Within DFT (r2SCAN), AlGeNaO4 (space group I-4) is found to have a total magnetic moment per atom of 0.00 μB per atom.

Within DFT (r2SCAN), the (221) InSi2Tm2 surface (space group P4/mbm) is found to have a surface energy γ of 1.11 J/m2.

Within HSE06, as a correction to r²SCAN+rVV10, the (11-26) F6IrSr surface (space group R-3) (remark: a learned potential puts a cut that couldn't be used 0.15 J/m² lower) is found to have an IP_HSE06 of 8.81 eV and a HSE06 electron affinity of the most stable surface of 6.72 eV.

antiferrodistortive O3SrTi was studied in hybrid DFT (HSE06), where its calculated direct band gap equals 3.40 eV, its calculated SOC-corrected band gap equals 3.39 eV, its crystal density equals 5.16 g/cm³ and its signed distance to the hull of all other phases (positive above) equals -35 meV atom⁻¹. When O3SrTi (I4/mcm) is measured, the band gap is 3.26 eV (perovskite, single crystal, 3 K, optical absorption) and the band gap is 3.22 eV (perovskite, single crystal, 8 K, photoluminescence). When O3SrTi (Pm-3m) is measured, the density is 5.13 g/cm³ (specific gravity).

Within DFT (r2SCAN), AuO4V (space group Imma) is found to have a crystal density of 6.90 g/cm³, a signed distance to the hull of all other phases (positive above) of 349 meV atom⁻¹ and a cohesive energy of 4.40 eV per atom.

BaPdO2 (space group Cmcm) was studied in hybrid DFT (HSE06), where its calculated bandgap equals 3.40 eV.

Pd7Sc (space group Fm-3m) was studied in DFT (r2SCAN), where its E_form equals -0.45 eV per atom.

HO2Sc (space group I4/m) was studied in r²SCAN+rVV10, where its atomic volume equals 11.9 Å^3/atom.

Within hybrid DFT (HSE06), As2BaPb2 (space group R-3m) is found to have a calculated bandgap of 0.11 eV.

Ca7N6Sr2 (space group Cm) was studied in DFT (r2SCAN), where its atomic volume equals 18.1 Å^3/atom.

Within DFT (r2SCAN), monoclinic LaO4Ta (space group P21/c) is found to have an electronic contribution to the dielectric constant from r2SCAN of 4.72. Experiment gives it an electronic permittivity of 4.63 (monoclinic P21/c, ceramic, 300 K, infrared reflectivity fit).

CaFeMoO24P6Sb2 (space group R3) was studied in r²SCAN+U, where its atomic volume equals 13.0 Å^3/atom.

The (001) surface of Sr2HfGeO6 (space group I4/m) was studied in band alignment (HSE06, as a correction to r²SCAN) (remark: from the mean of two faces 2.0 eV apart; about 1.9 eV less on a face of like energy), where its ΔEc relative to GaN (HSE06) equals 3.77 eV.

Within r²SCAN+rVV10, Ge8Se24Si3Zr (space group C2) is found to have a total magnetic moment per atom of 0.00 μB per atom.

BeN2W (space group P63mc) was studied in DFT (r2SCAN), where its crystal density equals 10.34 g/cm³, its signed distance to the hull of all other phases (positive above) equals -95 meV atom⁻¹ and its cohesive energy equals 6.25 eV per atom.

As3Mn3V2 (space group P63/mcm) was studied in r²SCAN+rVV10, where its maximum local magnetic moment equals 3.70 Bohr magnetons, its saturation magnetisation μ_0M_s equals 0.90 T, its absolute spin polarisation at the Fermi level equals 9 % and its ferromagnetic stabilization energy relative to the lowest competing magnetic order equals 22 meV per magnetic atom.

the (112) AgHg3Pd4 surface (space group P4/mmm) was studied in RPBE (remark: on (112), next to Ag and Pd), where its RPBE dissociative adsorption energy of H2 (adjacent fragments) equals -0.07 eV.

Within hybrid DFT (HSE06), F2I3InRb2 (space group P4/mmm) is found to have a calculated bandgap of 2.77 eV.

LaPt3 (space group Pm-3m) was studied in DFT (r2SCAN), where its crystal density equals 16.07 g/cm³, its cohesive energy equals 6.13 eV per atom and its electronic density of states at the Fermi level N(EF) equals 0.584 per eV per atom.

O vacancy in CaYScO4 (space group Pnma) was studied in the study of a defect (r²SCAN, against HSE06's band edges), where its mid-gap defect formation enthalpy ΔHf(V_O) under extreme oxygen-poor growth conditions equals -1.86 eV.

the (314) NbTc4Ti3 surface (space group I4/mmm) was studied in DFT (r2SCAN), where its surface energy γ equals 2.93 J/m2.

Zr2N2Po (space group P21/m) was studied in DFT (r2SCAN), where its bulk modulus B equals 103 GPa.

Within DFT (r2SCAN), the (010) Ga19IrO40Sn5 surface (space group Cm) is found to have a surface energy γ of 1.77 J/m2.

Cu3Ga2IrO6 (space group C2/m) was studied in DFT (r2SCAN), where its crystal density equals 7.57 g/cm³, its signed distance to the hull of all other phases (positive above) equals 45 meV atom⁻¹ and its cohesive energy equals 4.67 eV per atom.

Within DFT (r2SCAN), Ni3Al2Si (space group P-3m1) is found to have an E_form of -0.59 eV per atom.

Within DFT (r2SCAN), O(i) in Hf2InRh2 (space group P4/mbm) is found to have a binding energy Eb of one inserted O atom of 3.18 eV, a change in cell volume induced by one extra oxygen atom of 7.9 Å3 and a total magnetic moment of the cell with one extra O atom relative to the pristine cell of 0.00 Bohr magnetons.

Ba4As3 (space group I-43d) was studied in PBEsol, for its lowest face, where its E_surf equals 0.34 J/m2 and its Φ equals 2.26 eV.

AlBeF7Mg (space group P21/c) was studied in hybrid DFT (HSE06), where its calculated direct band gap equals 9.39 eV, its crystal density equals 2.04 g/cm³ and its signed distance to the hull of all other phases (positive above) equals 48 meV atom⁻¹.

Within DFT (r2SCAN), AlB4Li2 (space group R-3m) is found to have an E_form of -0.19 eV per atom.

Within hybrid DFT (HSE06), In2MgSe4 (space group I-4) is found to have a calculated direct band gap of 2.30 eV and a calculated SOC-corrected band gap of 2.17 eV.

Within r²SCAN+rVV10, Te4Th (space group P4/nbm) is found to have a total magnetic moment per atom of 0.00 μB per atom.

S5Se3Sn4 (space group P3m1) was studied in r²SCAN+rVV10, where its total magnetic moment per atom equals 0.00 μB per atom.